When Heusler GaTiNi2 (Fm-3m) is calculated with r²SCAN, the superconducting Tc (mu* = 0.10) is 6.1 K and the superconducting Tc (mu* = 0.16) is 3.6 K. We ran r²SCAN on NbO2 (niobium(IV) oxide) (P-1) and found that its average second-order on-site IFC of Nb atoms is 376 N/m and its average second-order on-site IFC of O atoms is 200 N/m. We ran r2SCAN+U on Ti4Ni15O24 (P-3m1) and found that its per-axis rms displacement of Ni atoms from equilibrium at 298 K is 0.062 Å, its per-axis rms displacement of Ti atoms from equilibrium at 298 K is 0.059 Å and its per-axis rms displacement of O atoms from equilibrium at 298 K is 0.071 Å. When Gd2OS2 (P21/c) is calculated with r2SCAN and HSE06, the position of the strongest infrared absorption band is 197 cm-1, the absolute infrared intensity of the most intense band is 455 km/mol, the total IR intensity is 3404 km/mol and the highest polar LO phonon frequency is 480 cm-1. When AlCuSiSe4 (I-4) is calculated with r²SCAN, the maximum Pockels coefficient r_max is 3.18 pm/V, the maximum n³r is 54.0 pm/V and the highest n³r normalized by the relative permittivity in the field direction is 6.39 pm/V. We ran r2SCAN+U on V2MgO2F6 (P1) (evaluated at temperature T = 300 K) and found that its cutoff frequency for 50% of the phonon heat transport in 100 nm grains is 66 cm-1 and its cutoff frequency for 90% of the phonon heat transport in 100 nm grains is 293 cm-1. We ran r2SCAN with spin–orbit coupling on In4GeS4 (Pa-3) and found that its intrinsic electrical conductivity divided by the relaxation time at 900 K is 0.00037 ×10¹⁸ per Ω m s. When alpha-Cu3V2O8 (P-1) is calculated with r²SCAN, the square root of the a-axis mean-square displacement of Cu at 298 K is 0.104 Å, the root mean square displacement (RMSD) of Cu along the crystallographic b axis at 298 K is 0.136 Å, the √⟨u_c²⟩ of Cu at 298 K is 0.086 Å, the square root of the a-axis mean-square displacement of V at 298 K is 0.079 Å, the root mean square displacement (RMSD) of V along the crystallographic b axis at 298 K is 0.104 Å and the √⟨u_c²⟩ of V at 298 K is 0.078 Å. We ran r²SCAN on V2FeS4 (C2/m) and found that its total magnetic moment per atom is 0.00 μB/atom. When VTaO4 (C2/m) is calculated with r2SCAN+U and HSE06, the high-frequency dielectric constant is 4.28, the ionic part of the relative permittivity is 10.0, the n is 2.07, the birefringence is 0.116, the below-gap reflectance is 0.121 and the electronic polarizability is 9.58 Å³ per formula unit. When Sn2Zr (Fddd) is calculated with r²SCAN, the resistivity ρa at T = 300 K is 14 uOhm cm, the b-axis resistivity at 300 K is 17 uOhm cm and the resistivity parallel to c at 300 K is 16 uOhm cm. When Li2SrSiO4 (lithium strontium orthosilicate) (P3121) (evaluated at temperature T = 300 K) is calculated with r²SCAN, the intragrain lattice thermal conductivity along a for a grain size of 100 nm is 2.9 W/(m·K), the intragranular κ_lat along the b axis (grain size 100 nm) is 2.9 W/(m·K) and the intragranular κ_lat along the c axis (grain size 100 nm) is 2.8 W/(m·K). When NaHF2 (sodium hydrogen fluoride) (Pnnm) is calculated with r²SCAN, the static dielectric constant ε0 is 5.0. We ran r²SCAN on the P 2p XPS peak of KPO2NH (R-3) (reference: CoP, in space group 62) and found that its core-level binding energy referenced to the VBM is 130.72 eV, its shift in binding energy is 1.22 eV, its initial-state CLS is -1.59 eV and its final-state relaxation component of ΔBE is 2.81 eV. We ran r²SCAN on La4O4SeS2 (Amm2) and found that its C44 is 47.5 GPa, its C55 is 12.5 GPa and its C66 is 49.5 GPa. We ran r²SCAN on BaSb2B2O7 (R32) and found that its √⟨u_c²⟩ of O at 298 K is 0.109 Å and its rms displacement of O perpendicular to c at 298 K is 0.113 Å. We ran r²SCAN on chalcopyrite GaAlAs2 (I-42d) and found that its pressure derivative of the highest mode frequency is 6.1 cm-1/GPa, its γi of the highest-frequency mode is 1.23, its minimum mode Grüneisen parameter for frequencies at or above 50 cm-1 is -1.1 and its bulk modulus of elasticity is 74 GPa. When Y2AgAuO4 (P-6m2) is calculated with r²SCAN, the C11 is 179 GPa, the C12 is 64.9 GPa, the C13 is 87.9 GPa, the C33 is 276 GPa and the C44 is 8.5 GPa. When SnS2 (tin(IV) sulfide) (R-3m) is calculated with r2SCAN+rVV10 and r2SCAN, the position of the strongest infrared absorption band is 209 cm-1, the absolute infrared intensity of the most intense band is 1111 km/mol, the total IR intensity is 1184 km/mol and the highest polar LO phonon frequency is 359 cm-1. When HfSi2O6 (C2/c) is calculated with r²SCAN, the electron Fröhlich coupling constant is 6.65 and the average LO phonon energy is 83 meV. We ran r2SCAN with spin–orbit coupling on Ca3Ge2P4 (P21/c) (remark: The undoped crystal's own electrons and holes change the coefficient by 10 μV/K or more up to 10¹⁸ per cm³ at 900 K, and the second set's often at heavier doping and lower temperature too. Those values hang on the gap, and on giving electrons and holes the same relaxation time. r2SCAN usually makes a gap too narrow. HSE06 gives these bands a gap of 1.37 eV) and found that its undoped electrical conductivity over relaxation time along the best-conducting direction at 600 K is 0.00051 ×10¹⁸ per Ω m s, its undoped electrical conductivity over relaxation time along the best-conducting direction at 900 K is 0.023 ×10¹⁸ per Ω m s, its intrinsic conductivity per relaxation time σ/τ at 600 K along the second most conductive axis is 0.00033 ×10¹⁸ per Ω m s, its intrinsic conductivity per relaxation time σ/τ at 900 K along the second most conductive axis is 0.015 ×10¹⁸ per Ω m s, its undoped σ/τ along the least conducting axis at 600 K is 0.00027 ×10¹⁸ per Ω m s and its undoped σ/τ along the least conducting axis at 900 K is 0.011 ×10¹⁸ per Ω m s. When CaV2O6 (calcium metavanadate) (P-31m) is calculated with r²SCAN (remark: has imaginary modes; without LO-TO splitting), the highest-frequency Γ mode without LO–TO splitting is 737 cm-1. In the lab, CaV2O6 (C2/m) shows a highest zone-centre phonon of 958 cm⁻¹ (powder, Raman spectroscopy). When RhAuSe2 (R-3m) is calculated with r²SCAN, the position of the strongest infrared absorption band is 66 cm-1, the absolute infrared intensity of the most intense band is 16.2 km/mol, the total IR intensity is 39.2 km/mol and the highest polar LO phonon frequency is 286 cm-1. When BiCaO3 (R3) (evaluated at temperature T = 300 K) is calculated with r²SCAN, the intragrain lattice thermal conductivity along a for a grain size of 100 nm is 2.7 W/(m·K), the intragranular κ_lat along the b axis (grain size 100 nm) is 2.7 W/(m·K) and the intragranular κ_lat along the c axis (grain size 100 nm) is 2.2 W/(m·K). When Ca2AsI (R-3m) (evaluated at temperature T = 300 K) is calculated with r2SCAN+rVV10, the frequency ω at which the normalized cumulative κL reaches 50% is 55 cm-1 and the frequency ω at which the normalized cumulative κL reaches 90% is 167 cm-1. When B2 ZnAg is calculated with r²SCAN, the formation enthalpy is -0.03 eV per atom. Measurements on it find a formation enthalpy of -0.068 eV/atom. We ran PBEsol+U on Bi2Mg2Eu (P-3m1) and found that its high-frequency dielectric constant is 14.4, its ionic part of the relative permittivity is 6.47, its n is 3.80, its birefringence is 0.049, its below-gap reflectance is 0.340 and its electronic polarizability is 30.0 Å³ per formula unit. When HfNBr (Pmmn) is calculated with r2SCAN+rVV10, the formation enthalpy is -1.93 eV per atom. We ran r2SCAN with spin–orbit coupling on holes in Mg3V2O8 (Cmce) and found that its thermoelectric power (TEP) at 900 K with doping of 1e+18 per cubic centimetre is 820 μV K⁻¹, its thermoelectric power (TEP) at 900 K with doping of 1e+19 per cubic centimetre is 622 μV K⁻¹, its thermoelectric power (TEP) at 900 K with doping of 1e+20 per cubic centimetre is 424 μV K⁻¹ and its thermoelectric power (TEP) at 900 K with doping of 1e+21 per cubic centimetre is 231 μV K⁻¹. We ran HSE06 with spin–orbit coupling on electrons as charge carriers in NaClO3 (sodium chlorate) (P213) (remark: The electrons are so heavy that they may hop rather than move in bands, which the calculation assumes) and found that its (PF/τ)_max (300 K) is 16 ×10¹⁰ W/(m K² s), its (PF/τ)_max (600 K) is 15 ×10¹⁰ W/(m K² s) and its (PF/τ)_max (900 K) is 15 ×10¹⁰ W/(m K² s). We ran r²SCAN on AlZnON (Pca21) and found that its C11 is 236 GPa, its C12 is 108 GPa, its C13 is 90.1 GPa, its C22 is 207 GPa, its C23 is 91.1 GPa and its C33 is 223 GPa. We ran r²SCAN on Cu3YS3 (R-3) and found that its phonon cut-off frequency ν_max is 338 cm-1, its average phonon frequency ⟨ω⟩ is 176 cm-1, its Debye temperature θD from the average phonon frequency is 337 K, its widest phononic band gap is 47 cm-1, its zero-point energy correction is 32.6 meV atom⁻¹ and its constant-volume specific heat (Cv, 298 K) is 0.432 kJ/(kg K).